First-principles data

LuBiO2 (space group R-3m); DFT-r2SCAN; calculated band gap 0.0 eV
(001) Co4 Ga1 Se8 surface (space group F-43m), slab thickness = 5.0 Å; HSEsol; calculated band gap 0.0 eV
Li3 O4 Ta1 (space group C2/m); DFT-HSE06; calculated band gap 4.3 eV [experiment: Li3 O4 Ta1 (alloy, Fm-3m): band gap = 4.65 eV]
In1 S2 Se2 Ta2 (space group Imm2); DFT-PBEsol; calculated band gap 0.0 eV